First-principles data

CdPb3Sn2Te6 (space group Amm2, orthorhombic); r2SCAN; lattice constant a: 6.427 Å; lattice constant b: 6.434 Å; lattice constant c: 19.18 Å; density: 7.272 g/cm³; mean distance to the nearest neighbour: 3.110 Å
Hf2RhZr (space group P4/mmm, tetragonal), uniaxial [110] strain of +1.6%; r2SCAN; lattice constant a: 3.294 Å; lattice constant c: 7.319 Å; density: 11.53 g/cm³; mean distance to the nearest neighbour: 2.873 Å; shortest distance from Zr to its first shell of neighbours: 3.095 Å; longest distance from Zr to its first shell of neighbours: 3.659 Å
BIn3N3P (space group P3m1, trigonal); r2SCAN; lattice constant a: 3.448 Å; lattice constant c: 11.51 Å; density: 5.997 g/cm³; mean distance to the nearest neighbour: 1.987 Å; shortest distance from In to its first shell of neighbours: 2.132 Å; longest distance from In to its first shell of neighbours: 2.152 Å
t-hafnium(IV) oxide, -3% equibiaxial strain in (110); r2SCAN; lattice constant a: 3.530 Å; lattice constant c: 5.018 Å; density: 11.19 g/cm³; mean distance to the nearest neighbour: 2.050 Å; shortest distance from Hf to its first shell of neighbours: 2.050 Å; longest distance from Hf to its first shell of neighbours: 2.294 Å [expt.: unstrained HfO2 (phase not stated): density = 10.2 g/cm³]
CO2 (space group C2), -3% biaxial strain in the (001) plane; r2SCAN; lattice constant a: 5.853 Å; lattice constant b: 9.668 Å; lattice constant c: 4.030 Å; density: 2.782 g/cm³; mean distance to the nearest neighbour: 1.374 Å; shortest distance from O to its first shell of neighbours: 1.361 Å [expt.: unstrained CO2 (solid, Pa-3): density = 1.607 g/cm³ (163 K)]
SnGe2Sb2Te6 (space group R3m), at 2 GPa; r2SCAN+rVV10; lattice constant a: 4.207 Å; lattice constant c: 62.47 Å; density: 6.624 g/cm³; mean distance to the nearest neighbour: 2.918 Å; shortest distance from Ge to its first shell of neighbours: 2.793 Å; longest distance from Ge to its first shell of neighbours: 2.794 Å
Nb3Ti (space group Fm-3m, cubic); r2SCAN; lattice constant a: 6.572 Å; density: 7.643 g/cm³; mean distance to the nearest neighbour: 2.846 Å
hexagonal close-packed titanium, uniaxial [0001] strain of +2%; PBEsol; lattice constant a: 2.885 Å; lattice constant c: 4.678 Å; density: 4.716 g/cm³; mean distance to the nearest neighbour: 2.871 Å; shortest distance from Ti to its first shell of neighbours: 2.871 Å; longest distance from Ti to its first shell of neighbours: 2.885 Å [expt.: unstrained Ti (hcp, P63/mmc): a = 2.95, c = 4.71 Å; unstrained Ti (α, hexagonal, P63/mmc): density = 4.5 g/cm³]
AlAuHf (space group Amm2, orthorhombic); r2SCAN (remark: doubtful: two programs disagree under PBEsol); lattice constant a: 3.192 Å
CGe3Pb4 (space group P-4m2, tetragonal), +1.5% equibiaxial strain in (001); r2SCAN; lattice constant a: 4.356 Å; lattice constant c: 12.11 Å; density: 7.652 g/cm³; mean distance to the nearest neighbour: 2.620 Å; shortest distance from C to its first shell of neighbours: 2.466 Å; longest distance from C to its first shell of neighbours: 2.466 Å
Al3CuRu2 (space group P4/mmm, tetragonal); r2SCAN; lattice constant a: 3.034 Å; lattice constant c: 8.594 Å; density: 7.275 g/cm³; mean distance to the nearest neighbour: 2.546 Å; mean distance from Ru to its 14 nearest neighbours: 2.746 Å
F3MoNa3O3 (space group R3, rhombohedral); r2SCAN; lattice constant a: 5.591 Å; lattice constant c: 14.54 Å; density: 3.416 g/cm³; mean distance to the nearest neighbour: 2.020 Å [expt.: a = 5.631, c = 14.546 Å (diffraction)]
SrZrF6 (space group Fm-3m); HSE06; lattice constant a: 8.876 Å; density: 2.782 g/cm³; mean distance to the nearest neighbour: 2.065 Å
Pt5Rh (space group Cmmm, orthorhombic), +1.5% equibiaxial strain in (010); r2SCAN; lattice constant a: 3.972 Å; lattice constant b: 11.53 Å; lattice constant c: 3.978 Å; density: 19.66 g/cm³; mean distance to the nearest neighbour: 2.751 Å; shortest distance from Pt to its first shell of neighbours: 2.751 Å
Ag4O3S3 (space group P1, triclinic); r2SCAN; lattice constant a: 4.193 Å; lattice constant b: 5.942 Å; lattice constant c: 7.326 Å; density: 5.698 g/cm³; mean distance to the nearest neighbour: 2.115 Å; shortest distance from Ag to its first shell of neighbours: 1.991 Å
Co2FeRh (space group I-4m2, tetragonal), 4 GPa; r2SCAN; lattice constant a: 3.630 Å; lattice constant c: 7.230 Å; density: 9.643 g/cm³; mean distance to the nearest neighbour: 2.562 Å; mean distance from the Co site to its 12 nearest neighbours: 2.563 Å
AsBa4BrClRh (space group P2/m, monoclinic), uniaxial [010] strain of +1%; r2SCAN; lattice constant a: 7.992 Å; lattice constant b: 4.684 Å; lattice constant c: 8.174 Å; density: 4.842 g/cm³; mean distance to the nearest neighbour: 3.192 Å; shortest distance from Rh to its first shell of neighbours: 3.052 Å
MgHg3Te4 (space group P-43m); r2SCAN; lattice constant a: 6.545 Å; density: 6.730 g/cm³; mean distance to the nearest neighbour: 2.818 Å
AsGa4P3 (space group P3m1, trigonal); r2SCAN; lattice constant a: 3.880 Å; lattice constant c: 12.80 Å; density: 4.447 g/cm³; mean distance to the nearest neighbour: 2.375 Å; shortest distance from P to its first shell of neighbours: 2.365 Å; longest distance from P to its first shell of neighbours: 2.374 Å
Cr3V2 (space group I4/mmm, tetragonal); r2SCAN; lattice constant a: 2.878 Å; lattice constant c: 14.47 Å; density: 7.148 g/cm³; mean distance to the nearest neighbour: 2.471 Å; mean distance from Cr to its 8 nearest neighbours: 2.488 Å
Al2N5Sc3 (space group R-3m, rhombohedral), +3% equibiaxial strain in (0001); HSE06; lattice constant a: 3.153 Å; lattice constant c: 36.81 Å; density: 4.069 g/cm³; mean distance to the nearest neighbour: 2.177 Å; shortest distance from N to its first shell of neighbours: 2.139 Å; longest distance from N to its first shell of neighbours: 2.238 Å
Na2PtSe2 (space group Cmc21, orthorhombic); HSE06; lattice constant a: 3.703 Å; lattice constant b: 10.81 Å; lattice constant c: 11.38 Å; density: 5.813 g/cm³; mean distance to the nearest neighbour: 2.675 Å; shortest distance from Pt to its first shell of neighbours: 2.470 Å
BaPbSe2 (space group R-3m, rhombohedral); r2SCAN; lattice constant a: 4.545 Å; lattice constant c: 22.16 Å; density: 6.316 g/cm³; mean distance to the nearest neighbour: 3.181 Å
anticotunnite dilithium sulfide, -1.5% equibiaxial strain in (100); r2SCAN; lattice constant a: 6.325 Å; lattice constant b: 3.745 Å; density: 1.810 g/cm³; mean distance to the nearest neighbour: 2.402 Å; shortest distance from S to its first shell of neighbours: 2.371 Å; longest distance from S to its first shell of neighbours: 2.812 Å [expt.: unstrained Li2S (Fm-3m): density = 1.66 g/cm³]
HfZrO4 (space group Pc), -0.5% biaxial strain in the (001) plane; r2SCAN; lattice constant a: 5.054 Å; lattice constant b: 5.027 Å; lattice constant c: 5.284 Å; density: 8.257 g/cm³; mean distance to the nearest neighbour: 2.059 Å; shortest distance from Zr to its first shell of neighbours: 2.029 Å
NiPd8RuV2 (space group C2/m, monoclinic), uniaxial [010] strain of +1.6%; r2SCAN; lattice constant a: 8.932 Å; lattice constant b: 8.317 Å; lattice constant c: 4.638 Å; density: 10.94 g/cm³; mean distance to the nearest neighbour: 2.659 Å; shortest distance from Pd to its first shell of neighbours: 2.646 Å
NbIrRhPt (space group Pmmm); PBEsol; lattice constant a: 3.825 Å; lattice constant b: 3.912 Å; lattice constant c: 3.933 Å; density: 16.45 g/cm³; mean distance to the nearest neighbour: 2.736 Å
ZrTe2 (zirconium(IV) telluride) (space group R-3m, rhombohedral), +1% equibiaxial strain in (0001); r2SCAN+D3(BJ); lattice constant a: 4.025 Å; lattice constant c: 20.81 Å; density: 5.911 g/cm³; mean distance to the nearest neighbour: 2.911 Å; shortest distance from Zr to its first shell of neighbours: 2.911 Å; longest distance from Zr to its first shell of neighbours: 2.911 Å [expt.: unstrained ZrTe2 (P-3m1): density = 6.38 g/cm³]
C3Si5 (space group I-42m, tetragonal); r2SCAN; lattice constant a: 4.646 Å; lattice constant c: 9.208 Å; density: 2.948 g/cm³; mean distance to the nearest neighbour: 1.964 Å; shortest distance from C to its first shell of neighbours: 1.914 Å; longest distance from C to its first shell of neighbours: 1.962 Å
SrAuBi (space group Cmc21); r2SCAN; lattice constant a: 4.851 Å; lattice constant b: 8.396 Å; lattice constant c: 8.813 Å; density: 9.133 g/cm³; mean distance to the nearest neighbour: 3.027 Å; mean distance from Au to its 3 nearest neighbours: 2.809 Å
BaAl2O4 (barium aluminum oxide) (space group C2, monoclinic), uniaxial [001] strain of -1.2%; PBEsol; lattice constant a: 9.043 Å; lattice constant b: 5.213 Å; lattice constant c: 8.765 Å; density: 4.105 g/cm³; mean distance to the nearest neighbour: 1.884 Å; mean transverse strain: 0.556 % [expt.: unstrained BaAl2O4 (P63): density = 3.99 g/cm³]
Sc3RuAl2 (space group P4/mmm); r2SCAN; lattice constant a: 3.309 Å; lattice constant c: 10.02 Å; density: 4.387 g/cm³; mean distance to the nearest neighbour: 2.850 Å; mean distance from Sc to its 14 nearest neighbours: 3.066 Å